- La$_{4}$AsP$_{3}$ (Pm-3m): DFT (LDA) VRH shear modulus G 46.50 GPa, VRH-averaged elastic modulus E 116.9 GPa, highest phonon frequency at q = 0 for the cell used in the calculation 213.7 cm-1, ΔH$_{mix}$ relative to LaP (Fm-3m) and LaAs (Fm-3m) 5.529 meV atom⁻¹, Poisson's ratio from the Hill-averaged bulk and shear moduli 0.257, longitudinal wave speed c$_{L}$ in a polycrystal 5.022 km/s
- bcc elemental barium: PET-OMAD-S (machine-learned potential) VRH shear modulus G 5.26 GPa, VRH-averaged elastic modulus E 12.57 GPa, stiffness matrix element C11 13.07 GPa, stiffness matrix element C12 3.79 GPa, stiffness matrix element C44 5.72 GPa, Poisson's ratio from the Hill-averaged bulk and shear moduli 0.195; vs experimental value: shear modulus = 5 GPa, Young's modulus = 12.9 GPa (bcc), C11 = 12.6 GPa (single crystal), C12 = 8 GPa (single crystal), C44 = 9.5 GPa (300 K, inelastic neutron scattering), Poisson's ratio = 0.28 (A2, 298 K)
- zinc-blende GaSb (F-43m), +1.2% biaxial strain in the (001) plane: DFT-PBEsol VRH shear modulus G 30.68 GPa, VRH-averaged elastic modulus E 76.12 GPa, E$_{strained}$ − E$_{unstrained}$ 1.769 meV atom⁻¹, average of the two in-plane principal stresses (tension taken as positive) 0.936 GPa, Poisson's ratio from the Hill-averaged bulk and shear moduli 0.241, longitudinal wave speed c$_{L}$ in a polycrystal 4.040 km/s; vs experimental value: unstrained GaSb (F-43m): shear modulus = 34.2 GPa (isotropic average of measured elastic constants), Young's modulus = 85 GPa (polycrystal, 298 K), Poisson's ratio = 0.248 (isotropic average of measured elastic constants), longitudinal speed of sound = 4.26 km/s (298 K)
- wurtzite aluminium nitride, 4 GPa: DFT-PBEsol VRH shear modulus G 120.5 GPa, VRH-averaged elastic modulus E 305.0 GPa, stiffness matrix element C11 397.1 GPa, stiffness matrix element C12 152.6 GPa, stiffness matrix element C13 122.2 GPa; vs experimental value: AlN (P63mc) at ambient pressure: shear modulus = 130 GPa, Young's modulus = 308 GPa (ceramic, 298 K, dense), C12 = 140 GPa; AlN (hexagonal, P63mc) at ambient pressure: C11 = 390 GPa (single crystal, extracted by fitting measured SAW data, surface acoustic wave velocities); AlN (wurtzite, P63mc) at ambient pressure: C13 = 99 GPa (298 K)
- B$_{2}$NP (P3m1): DFT-PBEsol VRH shear modulus G 193.2 GPa, VRH-averaged elastic modulus E 449.7 GPa, stiffness matrix element C11 467.4 GPa, stiffness matrix element C12 90.23 GPa, stiffness matrix element C13 60.65 GPa, stiffness matrix element C33 665.1 GPa
- c-boron monoarsenide, 4 GPa: DFT-PBEsol VRH shear modulus G 134.1 GPa, VRH-averaged elastic modulus E 312.4 GPa, stiffness matrix element C11 295.9 GPa, stiffness matrix element C12 85.01 GPa, stiffness matrix element C44 157.6 GPa; vs experimental value: BAs (F-43m) at ambient pressure: C11 = 291 GPa (single crystal, 295 K, picosecond interferometry), C12 = 76 GPa (single crystal, 295 K, picosecond interferometry); BAs (cubic, F-43m) at ambient pressure: shear modulus = 128 GPa, Young's modulus = 388 GPa (single crystal); BAs (zinc blende, F-43m) at ambient pressure: C44 = 149 GPa (single crystal, 300 K, picosecond ultrasonics with literature bulk modulus)
- TaTiC$_{2}$ (P4/mmm): PET-OMAD-S (machine-learned potential) VRH shear modulus G 171.0 GPa, VRH-averaged elastic modulus E 423.9 GPa, highest phonon frequency at q = 0 for the cell used in the calculation 658.5 cm-1, ΔH$_{mix}$ relative to TaC (Fm-3m) and TiC (Fm-3m) -78.19 meV atom⁻¹, Poisson's ratio from the Hill-averaged bulk and shear moduli 0.239, longitudinal wave speed c$_{L}$ in a polycrystal 7.046 km/s
- antifluorite Rb2Te (Fm-3m), -2% uniaxial strain along [001]: DFT-PBEsol VRH shear modulus G 5.69 GPa, VRH-averaged elastic modulus E 14.93 GPa, E$_{strained}$ − E$_{unstrained}$ 1.007 meV atom⁻¹, uniaxial stress σ (positive in tension) -0.319 GPa, Poisson's ratio from the Hill-averaged bulk and shear moduli 0.312